Simulation summary

| compound | space group | case | method | remark | result | experiment |
|---|---|---|---|---|---|---|
| SrTa₂O₆ (strontium metatantalate) | C2/m | - | r2SCAN | - | lattice constant a 10.01 Å; b-axis lattice constant 3.870 Å; cell length c 7.571 Å; crystallographic density Dx 6.811 g/cm3; ⟨dNN⟩ 1.951 Å; angle β between the conventional lattice vectors a and c 114.9 deg | - |
| Mg₂FeO₄ | Fddd | - | r2SCAN | - | lattice constant a 8.311 Å; b-axis lattice constant 8.311 Å; cell length c 8.333 Å | - |
| Cs₂VF₆ | Fm3̄m | Fe incorporated on the vanadium sublattice, 1 of 4 replaced | r2SCAN | - | lattice constant a 9.021 Å; mean dopant–neighbour distance over the 6 closest atoms 1.945 Å; per-atom volume change ΔV/V0 1.414 % | - |
| Y₈CSe₃S₄ | R3̄m | Lu incorporated on the Y sublattice (next to 3 S and 3 Se), 1 of 16 replaced | r2SCAN | - | lattice constant a 7.918 Å; cell length c 19.14 Å; mean dopant–neighbour distance over the 6 closest atoms 2.745 Å; per-atom volume change ΔV/V0 -0.557 % | - |
| K₂PbO₃ (potassium plumbate) | Cmc2₁ | - | HSE06 | - | lattice constant a 10.68 Å; b-axis lattice constant 7.022 Å; cell length c 5.984 Å | a = 10.64, b = 7.09, c = 5.98 Å (on the paper's own axes) |
| Nb₂O₅ (niobium pentoxide) | P1̄ | - | HSE06 | - | lattice constant a 3.814 Å; b-axis lattice constant 3.977 Å; cell length c 6.691 Å | - |
| CaAl₂Se₄ | Cccm | Zn incorporated on the Al sublattice, 1 of 12 replaced | r2SCAN | - | lattice constant a 6.262 Å; b-axis lattice constant 10.65 Å; cell length c 10.64 Å; mean dopant–neighbour distance over the 4 closest atoms 2.453 Å; per-atom volume change ΔV/V0 -0.384 % | - |
| Ti₂Pt₂Se₅Te₃ | P3m1 | - | rVV10 | - | lattice constant a 3.841 Å; cell length c 23.00 Å | - |
| La₅AgPb₃ | P6₃/mcm | - | r2SCAN | - | lattice constant a 9.847 Å; cell length c 6.995 Å | a = 9.773, c = 6.89 Å (powder X-ray diffraction) |
| CrPd9Ag2 | P4/mmm | - | PBEsol | not the ground state | lattice constant a 3.894 Å; cell length c 11.64 Å | - |
| RhPt₄Pd₇ | P3̄m1 | Zn incorporated on the Pd sublattice (site 4 of 4), 14.3% Zn substitution | r2SCAN | - | lattice constant a 2.762 Å; cell length c 26.87 Å; mean dopant–neighbour distance over the 12 closest atoms 2.682 Å; per-atom volume change ΔV/V0 -0.855 % | - |
| Ga₃AlN₃P | R3m | - | r2SCAN | - | lattice constant a 6.660 Å; cell length c 8.222 Å | - |
| Co₇NiSiGe₃ | Pm | Ir incorporated on the Co sublattice (site 5 of 7), 1 of 14 replaced | r2SCAN | - | lattice constant a 5.005 Å; b-axis lattice constant 3.818 Å; cell length c 7.145 Å; mean dopant–neighbour distance over the 13 closest atoms 2.618 Å; per-atom volume change ΔV/V0 2.006 % | - |
| Ca2MgZn3 | P63/mmc | - | r2SCAN | - | lattice constant a 5.726 Å; cell length c 9.106 Å | - |
| Fe₂CoNi | Cm | - | r2SCAN | - | lattice constant a 4.332 Å; b-axis lattice constant 2.501 Å; cell length c 8.480 Å | - |
| Co₂Pd₉Au | P4/mmm | Fe incorporated on the Co sublattice, 1 of 8 replaced | PBEsol | - | lattice constant a 3.843 Å; cell length c 11.56 Å; mean dopant–neighbour distance over the 12 closest atoms 2.696 Å; per-atom volume change ΔV/V0 0.156 % | - |